Comparing methods with experiment: volume

LuB2C2 (P4/mbm)
- lab: 9.76 Å³/atom (diffraction)
- calculated, r²SCAN: 9.68 Å³/atom
- calculated, GGA-PBEsol: 9.48 Å³/atom
- calculated, GGA-PBE: 9.78 Å³/atom

Nb5Ga4 (P63/mcm)
- lab: 16.60 Å³/atom (diffraction)
- calculated, GGA-PBE: 16.8 Å³/atom
- calculated, r²SCAN: 16.57 Å³/atom
- calculated, LDA: 15.85 Å³/atom

EuCuIn4 (Cmcm)
- lab: 23.38 Å³/atom (diffraction)
- calculated, r²SCAN: 23.47 Å³/atom
- calculated, PBE+U: 24.68 Å³/atom

AlH5C6OCl2 (P-1)
- lab: 12.94 Å³/atom (120 K, diffraction)
- calculated, r2SCAN+rVV10: 12.57 Å³/atom